DFT results

We ran B3LYP on chalcopyrite CdSnP<sub>2</sub> and found that its Debye temperature is 294 K. In the lab, CdSnP2 (I-42d) shows a Debye temperature of 264 K (chalcopyrite).

When intermetallic PrNi<sub>5</sub> in P6/mmm is calculated with B3LYP, the Debye temperature is 332 K. In experiments on PrNi5 (P6/mmm), the Debye temperature is 230 K (hexagonal).

We ran r2SCAN0 on rhombohedral Sb in R-3m and found that its Debye temperature is 204 K. Experiment gives Sb (R-3m) a Debye temperature of 200 K (rhombohedral, 298 K, calorimetric).

When rhombohedral S is calculated with HSE06+D3, the Debye temperature is 239 K. In the lab, S (Fddd) shows a Debye temperature of 165 K (for 0 to 10 K).

When α-Sm is calculated with r2SCAN0 (remark: perhaps far from converged in the k-mesh), the Debye temperature is 192 K. Experiment gives Sm (R-3m) a Debye temperature of 145 K (293 K, calorimetric).

When epsilon-FeSi in P2<sub>1</sub>3 is calculated with r2SCAN0, the Debye temperature is 631 K. Experiment gives it a Debye temperature of 680 K (single crystal, from elastic constants, from measured low-temperature elastic constants).

We ran HSE06+D3 on CsCl-type PdIn and found that its Debye temperature is 272 K.

We ran PBE0 on tetragonal TlSe and found that its Debye temperature is 131 K. In the lab, it shows a Debye temperature of 180 K (tetragonal).